Computed values

formula  space group  method  remark  result  expt.
half-Heusler ZrCoSb  -  PBE+D3  -  formation energy from the elements -0.8 eV per atom  -
marcasite-type RuSb2  -  DFT-LDA  -  length of lattice vector a 5.916 Å; unit-cell edge length b 6.621 Å; cell length c 3.158 Å  a = 5.951, b = 6.674, c = 3.179 Å (X-ray diffraction, on the paper's own axes)
Y3Ga5O12 garnet  -  r2SCAN meta-GGA  -  formation energy from the elements -2.8 eV per atom  -
PbFeO(BO3)  Pnma  PBE0  -  length of lattice vector a 7.284 Å; unit-cell edge length b 5.994 Å; cell length c 8.216 Å  a = 7.009, b = 5.941, c = 8.334 Å (293 K, diffraction, on the paper's own axes)
orthorhombic bixbyite Mn2O3  -  RPBE  -  Mn spin moment 3.23 μB  ordered moment = 3.5 μB (for Mn, 2 K, neutron powder diffraction)
B11 TiAu  P4/nmm  rVV10  -  length of lattice vector a 3.364 Å; cell length c 6.180 Å  a = 3.33 Å (TiCu type (B11), room-temperature phase)
AsSeI  P2_1/c  r2SCAN0  -  atomic volume 34 Å^3/atom  volume = 30.09 Å³/atom (diffraction)
ZnMn2O4  I4_1/amd  GGA-PBEsol  in its own antiferromagnetic order  magnetic moment 0.0 μB/atom  -
Mn7SiO12  I41/acd  LAK  -  magnetic moment 1.4 μB/atom  -
RbTiO(PO4)  Pna21  HSE06+D3  -  theoretical electronic band gap 4.9 eV  optical gap = 3.35 eV (along b, polarized transmission)
Zn3As2  P4_2/nmc  r2SCAN meta-GGA  -  length of lattice vector a 8.335 Å; cell length c 11.700 Å  a = 8.316, c = 11.76 Å (Zn3P2 type)
Tl2CdSnSe4  I-42m  LAK  -  atomic volume 31 Å^3/atom  -
huntite-type YAl3(BO3)4  -  HSE06+D3  -  isotropic modulus of rigidity 92.7 GPa; E (polycrystalline average) 243 GPa; orientation-averaged Poisson's ratio 0.310; stiffness matrix element C11 432 GPa; stiffness matrix element C12 223 GPa; stiffness matrix element C13 104 GPa  C11 = 404.7 GPa (295 K, ultrasonic pulse-echo), C12 = 211.4 GPa (295 K, ultrasonic pulse-echo), C13 = 97.5 GPa (295 K, ultrasonic pulse-echo)
wulfenite (PbMoO4)  I41/a  revPBE+D3  D3 may have made this false  high-frequency relative permittivity 5.12  -
VAu2  Cmcm  rVV10  -  V spin moment 1.92 μB  -
alpha-Mg  -  r2SCAN+rVV10  -  cohesive energy (Ec) 1.82 eV per atom  cohesive energy = 1.56 eV per atom (298 K)